## Ta2NbAsP2 in Amm2, no. 38
GGA-PBEsol results
longitudinal sound velocity v_l (polycrystalline): 5.988 km/s
transverse elastic wave velocity in the polycrystal: 3.490 km/s
θ_D from the mean sound velocity: 457.2 K

## Ni4CuAgAl2 in Cmmm, no. 65
HSE results
longitudinal sound velocity v_l (polycrystalline): 5.625 km/s
transverse elastic wave velocity in the polycrystal: 2.839 km/s
θ_D from the mean sound velocity: 412.8 K

## Rb2HgTe in Fm-3m, no. 225
PET-OMat-S+D3(BJ) (machine-learned potential) results
longitudinal sound velocity v_l (polycrystalline): 2.248 km/s
transverse elastic wave velocity in the polycrystal: 1.299 km/s
θ_D from the mean sound velocity: 126.9 K

## NbV2Al in I4/mmm, no. 139
GGA-PBEsol results
longitudinal sound velocity v_l (polycrystalline): 6.164 km/s
transverse elastic wave velocity in the polycrystal: 3.016 km/s
θ_D from the mean sound velocity: 410.9 K

## Mn2Pt3Cu in P4/mmm, no. 123
r²SCAN results
longitudinal sound velocity v_l (polycrystalline): 4.434 km/s
transverse elastic wave velocity in the polycrystal: 2.307 km/s
θ_D from the mean sound velocity: 316.6 K

## Pd6Te3Se in R3, no. 146
GGA-PBEsol results
longitudinal sound velocity v_l (polycrystalline): 3.963 km/s
transverse elastic wave velocity in the polycrystal: 1.929 km/s
θ_D from the mean sound velocity: 237.0 K

## NbCuCo4 in F-43m, no. 216
PET-OMat-S (machine-learned potential) results
longitudinal sound velocity v_l (polycrystalline): 5.609 km/s
transverse elastic wave velocity in the polycrystal: 2.868 km/s
θ_D from the mean sound velocity: 416.9 K

## Rh3Sn in Pm-3m, no. 221
SevenNet-0 (machine-learned potential) results
longitudinal sound velocity v_l (polycrystalline): 4.839 km/s
transverse elastic wave velocity in the polycrystal: 2.116 km/s
θ_D from the mean sound velocity: 284.6 K

## zinc-blende gallium mononitride in F-43m, no. 216
r²SCAN results
longitudinal sound velocity v_l (polycrystalline): 7.524 km/s
transverse elastic wave velocity in the polycrystal: 4.288 km/s
θ_D from the mean sound velocity: 629.8 K
experiment: GaN (P63mc): transverse speed of sound = 4.44 km/s (from the single-crystal elastic constants); GaN (wurtzite, P63mc): longitudinal speed of sound = 8 km/s, Debye temperature = 600 K

## MgRuIrAl in F-43m, no. 216
PET-OMat-S (machine-learned potential) results
longitudinal sound velocity v_l (polycrystalline): 5.309 km/s
transverse elastic wave velocity in the polycrystal: 2.855 km/s
θ_D from the mean sound velocity: 391.2 K

## Be2ZnCd3Te6 in P1, no. 1
r²SCAN results
longitudinal sound velocity v_l (polycrystalline): 3.697 km/s
transverse elastic wave velocity in the polycrystal: 1.989 km/s
θ_D from the mean sound velocity: 214.3 K

## Cd3GeN in Pm-3m, no. 221
PET-OMat-S (machine-learned potential) results
longitudinal sound velocity v_l (polycrystalline): 3.200 km/s
transverse elastic wave velocity in the polycrystal: 0.793 km/s
θ_D from the mean sound velocity: 99.59 K